First-principles data

| compound | symmetry | case | experiment | method | remark | result |
|---|---|---|---|---|---|---|
| orthorhombic vanadia | Pmmn | - | highest zone-centre phonon = 996 cm⁻¹ (layered V2O5 (PDF 41-1426), powder, operando Raman spectroscopy) | PBEsol | without LO-TO splitting | maximum zone-center phonon frequency (no LO-TO splitting) 1032 cm-1 |
| NbW3 | P4/mmm | - | - | PET-OMAD-S (machine-learned potential) | - | elastic Debye temperature θ_D 320.9 K |
| zinc metatitanate (ZnTiO3) | P-1 | - | ZnTiO3 (R-3): static permittivity = 19 (ceramic, at 10 GHz) | PBEsol | - | static dielectric constant 16.6 |
| α-germanium monotelluride | - | -2.4% biaxial strain in the (10-10) plane | GeTe (rhombohedral, R3m): thermal conductivity = 3.37 W/(m K) (polycrystal, 7.8e+20 carriers per cm³, 298 K, lattice part); unstrained GeTe (R3m): thermal conductivity = 4.4 W/(m K) | PET-OMAD-S (machine-learned potential) | doubtful: a label or description may not fit the structure that was computed | lattice thermal conductivity perpendicular to the c axis at room temperature 6.111 W m⁻¹ K⁻¹; c-axis lattice thermal conductivity at room temperature 7.116 W m⁻¹ K⁻¹ |
| Hf2TiPt9 | P-3m1 | -0.75% biaxial strain in the (0001) plane | - | r2SCAN+rVV10 | - | average volume per atom 15.4 Å^3/atom |
| CdH4O2Br2 | C2/m | on the lattice of MgH4O2Br2 | - | r2SCAN | - | calculated direct gap E_g,dir 3.989 eV |
| BeZn3S3Te | P3m1 | - | - | PET-MAD-S 1.6 (machine-learned potential) | - | shear modulus (VRH average) 32.22 GPa; isotropic Young's modulus in the Voigt–Reuss–Hill (VRH) scheme 83.55 GPa; elastic stiffness c11 108.1 GPa; elastic stiffness c12 48.35 GPa; elastic stiffness c13 39.28 GPa; elastic stiffness c33 150.0 GPa |
| CdI2-type titanium(IV) telluride | - | - | volume = 26.76 Å³/atom (diffraction) | HSE06+D3(BJ) | - | average volume per atom 24.4 Å^3/atom |